DFT results

AlIr2O6 (P2_1/c), (100) face by r²SCAN → work function 5.34 eV
TaNi6Be (Fm-3m), (110) surface by r²SCAN → surface energy 2.60 J/m2
Cu3NiO6 (Cmmm), (021) face by r²SCAN → work function 6.36 eV
Zr8ON10 (R-3m) by r²SCAN → magnetic moment 0.00 μB/atom
NdAgCl4 (P3) by r²SCAN+rVV10 → density 4.85 g/cm³, energy above competing phases 19 meV/atom
PbHfTi2O8 (C2/c) by G0W0 with spin-orbit coupling → theoretical band gap 3.70 eV
InSi32Sb8 (R-3m) by r²SCAN → share of the equilibrium shape on its main form of face 85 %, flatness of the equilibrium shape 11.15, elongation of the equilibrium shape 1
Cs4Hf5O12 (P-3m1) by r²SCAN+rVV10 → theoretical least direct gap 4.58 eV
CdZnIn4Se4S4 (F-43m) by r²SCAN → magnetic moment 0.00 μB/atom
Sr8Ca8Y7Ru8O45(BO3) (P1) by r²SCAN → theoretical band gap 1.05 eV
Mo5O2S8 (Cmcm) by r²SCAN → volume 18.1 Å³/atom
Pb2YSbO6 (C2/c) by r²SCAN → density 8.27 g/cm³, energy above competing phases 10 meV/atom, cohesive energy 4.98 eV/atom
alpha-BaCu2Se2 by HSE06+D3 → theoretical least direct gap 1.72 eV, theoretical band gap with spin-orbit coupling 1.66 eV, density 6.81 g/cm³, energy above competing phases -51 meV/atom [experiment: band gap 1.63 eV (diffuse reflectance)]
V6CN (P-1) by GGA-PBEsol → formation energy -0.57 eV/atom
Zr3TaBN3 (Cmcm), dilute Cu dopant by r²SCAN → heat of solution of Cu 0.63 eV, heat of solution of Cu at saturation 0.63 eV, change of volume by one atom of Cu 7.7 Å³, excess of the heat at saturation over that from the element 0.00 eV
LaO(O2) (Cmcm), (041) face by r²SCAN → surface energy 0.73 J/m2
Bi2Mg23Hg8Te31 (Pm) by HSEsol → magnetic moment 0.00 μB/atom
Nb4CoGa (Cmmm) by r²SCAN → largest atomic moment 1.61 μB, magnetisation 0.00 T, size of the spin polarisation at Fermi level 0.00 %, lead of parallel spins over the best other order -11 meV per magnetic atom
silicon dicarbodiimide (Si(CN2)2) (Pn-3m) by HSE → theoretical band gap 5.57 eV
Cu2Ga3Al3TeS9 (P1) by r²SCAN → formation energy -0.88 eV/atom
pyrochlore Lu2Ti2O7 (Fd-3m) by HSE → magnetic moment 0.00 μB/atom
KMg3SbTe2 (P6_3/mmc) by HSE → theoretical least direct gap 1.88 eV
RaNiP2O7 (P21/c) by r²SCAN+U → shear modulus 36 GPa, Young's modulus 90 GPa
Cs8Zr3Ti11GeTaAsO35 (P1) by r²SCAN → theoretical band gap 1.87 eV